DFT results

## Pb2SnTiO6 (#225), at 1.5 GPa
SevenNet-0+D3(BJ) (machine-learned potential) results
volume: 13 Å³ per atom

## Mo6C5 (#12), +0.8% biaxial strain in the (001) plane
DFT (PBE) results
volume: 12 Å³ per atom

## ZrTaC2 (#10)
MACE-MPA-0 (machine-learned potential) results
volume: 12 Å³ per atom

## TaNbC (#156)
MACE-MPA-0 (machine-learned potential) results
volume: 14 Å³ per atom

## KAsO2 (#57), +2% biaxial strain in the (100) plane
MACE-MPA-0 (machine-learned potential) results
volume: 20 Å³ per atom
observed: unstrained KAsO2 (Pbcm): volume = 18.03 Å³/atom (diffraction)

## Ba2ZrHfO6 (P4/mmm)
MACE-MPA-0 (machine-learned potential) results
volume: 15 Å³ per atom

## Hf5ZrCN5 (Cm), -2.4% uniaxial strain along [001]
DFT (r2SCAN) results
volume: 12 Å³ per atom

## CdGa4As4S (#160)
DFT (r2SCAN) results
volume: 23 Å³ per atom

## Sn3SSeTe (#156)
SevenNet-0 (machine-learned potential) results
volume: 29 Å³ per atom

## CaPbTi2O6 (#99), +0.75% uniaxial strain along [110]
MACE-MPA-0 (machine-learned potential) results
volume: 14 Å³ per atom

## CdH2 (#225)
PET-OMAD-S (machine-learned potential) results
volume: 10 Å³ per atom

## PbCdS2 (#31)
WC results
volume: 24 Å³ per atom

## NiW2 (#225)
DFT (PBE) results
volume: 16 Å³ per atom

## Li4AgInSn2 (R-3m)
PBE+D3(BJ) results
volume: 17 Å³ per atom

## K2CoI4 (#11), -0.8% biaxial strain in the (001) plane
DFT (PBEsol) results
volume: 39 Å³ per atom

## trigonal Te (#154)
PBE+D3(BJ) results
volume: 32 Å³ per atom
observed: volume = 33.99 Å³/atom (diffraction)

## face-centered cubic Pt
DFT (r2SCAN) results
volume: 15 Å³ per atom
observed: volume = 15.08 Å³/atom (diffraction)

## Pb5Se3Te2 (#12)
PET-MAD-S 1.6 (machine-learned potential) results
volume: 32 Å³ per atom

## ZrMoS5 (#6)
DFT (PBE) results
remark: doubtful: the cell's symmetry or starting geometry may have kept it from a lower structure
volume: 24 Å³ per atom

## FeGa3 (P42/mnm)
vdW-DF-cx results
volume: 16 Å³ per atom
observed: volume = 16.12 Å³/atom (diffraction)

## TaTiRu2Co2 (#44)
DFT (r2SCAN) results
volume: 14 Å³ per atom

## MnFeNi6 (#123), -1.6% biaxial strain in the (001) plane
DFT-LDA results
volume: 10 Å³ per atom

## ZrMo3Se5Te3 (P3m1)
rev-vdW-DF2 results
volume: 23 Å³ per atom

## NiTeSe (P3m1), +2% uniaxial strain along [0001]
DFT (PBEsol) results
volume: 20 Å³ per atom